{"formula": "zircon-type ScPO4", "sg": "I41/amd", "xc": "r²SCANh", "volume [Å³ per atom]": 10.4, "measured": "volume = 10.43 Å³/atom (diffraction)"}
{"formula": "hexagonal Ti₅Si₃", "xc": "r²SCAN+D3", "volume [Å³ per atom]": 15.0, "measured": "volume = 15.57 Å³/atom (diffraction)"}